formula & symmetry & case & functional & remark & result & observed \\
\hline
Cu4TiTe4 & I-42m & - & B3PW91 & - & calculated minimum direct energy gap 2.306 eV & - \\
Al$_{3}$As$_{2}$P & P3m1, trigonal & - & DFT (PBEsol) & - & C$_{13}$ 40.12 GPa; C$_{33}$ 149.6 GPa; C$_{44}$ 36.79 GPa; VRH Poisson's ratio 0.269; Vickers hardness H$_{V}$ from an empirical formula 6.315 GPa; isotropic aggregate V$_{P}$ 6.340 km s⁻¹ & - \\
Pb$_{6}$Se$_{3}$S$_{2}$ & C2/m, monoclinic & - & DFT (PBEsol) & - & arithmetic mean of the Voigt and Reuss shear moduli 16.89 GPa; VRH-averaged elastic modulus E 44.06 GPa; highest phonon frequency at q = 0 for the cell used in the calculation 201.6 cm-1; energy relative to the composition-weighted average of Pb$_{6}$S$_{5}$ and Pb$_{6}$Se$_{5}$ in their C2/m forms 7.155 meV per atom; VRH Poisson's ratio 0.304; isotropic aggregate V$_{P}$ 2.700 km s⁻¹ & - \\
Cu$_{2}$CdSnSeTe$_{3}$ & Cm, monoclinic & uniaxial strain ε = +3% along [010] & MACE-MPA-0 (machine-learned potential) & - & minimum optical phonon frequency ω$_{min}$ at the Γ point (imaginary modes negative) 45.07 cm-1 & - \\
ordered In$_{0.6}$Ga$_{0.2}$Al$_{0.2}$As & Cm, monoclinic & P = 4 GPa & DFT (PBEsol) & - & atomic volume 24.4 Å³/atom & - \\
Mg$_{3}$PdGa$_{2}$Al$_{3}$ & P$\bar{6}$2m, hexagonal & - & rev-vdW-DF2 & - & electronic DOS in a window of about ±0.2 eV centered on the Fermi energy 0.343 states/eV per atom & - \\
Cd$_{3}$Be$_{3}$Se$_{5}$Te & P3m1, trigonal & - & DFT (PBEsol) & - & m$_{h}$* (harmonic average over directions) 0.328 m_0 & - \\
HP-Bi$_{2}$O$_{3}$ & - & (10$\bar{1}$0)-plane biaxial strain: -1.6% & HSE06 hybrid DFT & - & calculated minimum direct energy gap 2.688 eV; total energy per atom referenced to zero strain 2.399 meV per atom; average in-plane normal stress (+ tensile, − compressive) -1.483 GPa & unstrained Bi2O3 (β, tetragonal, P-421c): band gap 2.58 eV \\
Mg$_{3}$Ga & I4/mmm, tetragonal & - & r2SCAN meta-GGA & - & minimum optical phonon frequency ω$_{min}$ at the Γ point (imaginary modes negative) 126.4 cm-1 & - \\
CaMg$_{2}$Bi$_{2}$ & P$\bar{3}$m1, trigonal & - & PET-OMAD-S+D3(BJ) (machine-learned potential) & - & atomic volume 27.9 Å³/atom & volume 29.57 Å³/atom (173 K, diffraction) \\
ordered In$_{0.5}$Ga$_{0.5}$N & I$\bar{4}$2d, tetragonal & (001)-plane biaxial strain: +1% & r2SCAN meta-GGA & - & total energy per atom referenced to zero strain 1.454 meV per atom; average in-plane normal stress (+ tensile, − compressive) 1.843 GPa & - \\
Ba$_{2}$Zn$_{3}$Ga & Pmm2, orthorhombic & - & r2SCAN meta-GGA & doubtful: it relaxed to a cell whose proportions differ from the given one's by over 8% & electronic DOS in a window of about ±0.2 eV centered on the Fermi energy 0.883 states/eV per atom & - \\